Computed values

With r2SCAN, we obtain for AgCuIn2S4 (#121) (+2.25% shear strain between [001] and [110]) a median energy of optical transitions of 4.552 eV, a strain-induced change in total energy of 1.066 meV atom⁻¹ and a tangential stress of 0.662 GPa.

Calculations on ordered GaTe0.5S0.5 (#164) (+1.6% uniaxial strain along [1-100], other dimensions held) with BEEF-vdW yield a strain-induced change in total energy of 1.208 meV atom⁻¹ and a uniaxial stress (tension positive) of 1.042 GPa.

Calculations on In3AsS3 (#11) with HSE06 yield a formation enthalpy of -0.4 eV per atom.

With PBEsol+DMFT, we obtain for Mn2NiPdAl4 (Pmmm) a maximum dynamically screened moment of a d shell in the paramagnetic state of 2.210 μ_B and a max. instantaneous d moment of 2.726 μ_B.

With PBEsol, we obtain for Ba2NiP2 (#139) (at 2 GPa) a calculated E_gap of 0.0 eV.

With HLE16, we obtain for CdZnSnO4 (#10) a calculated E_gap of 2.1 eV.

Calculations on Mg3TeSe2 (#71) with SevenNet-l3i5 (machine-learned potential) (remark: without LO-TO splitting) yield a highest optical phonon frequency at Γ of 221 1/cm.

Calculations on delta-TaNi3 (+2% uniaxial strain along [100]) with PBEsol yield a near-Fermi-level density of states (DOS, window half-width ≈ 0.2 eV) of 0.614 states/eV per atom, a strain-induced change in total energy of 4.478 meV atom⁻¹ and a uniaxial stress (tension positive) of 6.083 GPa.

Calculations on AuSi6F5 (Cmcm) with r²SCAN+D3(BJ) yield a formation enthalpy of -1.0 eV per atom.

With PBEsol, we obtain for Mg2AuInS4 (#121) (+3% biaxial strain in the (001) plane, other dimensions held) (remark: doubtful) a hole effective mass (harmonic mean over directions) of 0.461 m₀.

With rVV10, we obtain for C12H12N2Te2 (#2) (at 3 GPa) (remark: doubtful: the cell isn't fully relaxed) an atomic volume of 10 Å³/atom. Experimentally, C12H12N2Te2 (P-1) at ambient pressure has a volume of 11.63 Å³/atom (93 K, diffraction).

With PBEsol, we obtain for Yb4SiSe3 (#139) an atomic volume of 23 Å³/atom.

With vdW-DF3-opt1, we obtain for Ba3BiO (#221) (+2% biaxial strain in the (111) plane) a near-Fermi-level density of states (DOS, window half-width ≈ 0.2 eV) of 0.542 states/eV per atom, a strain-induced change in total energy of 5.554 meV atom⁻¹ and a half-trace of the in-plane stress tensor (compression negative) of 1.446 GPa.

Calculations on AuInSb (#107) with r2SCAN yield a near-Fermi-level density of states (DOS, window half-width ≈ 0.2 eV) of 0.449 states/eV per atom and an average vF of 8.582 10⁵ m/s.

With MS2, we obtain for Ba3SnO5 (#215) (on the lattice of Ba3GeO5) a calculated E_gap of 1.5 eV.

With LDA, we obtain for In2B4PSb5 (#156) (+1.5% biaxial strain in the (0001) plane) a calculated E_gap of 0.0 eV.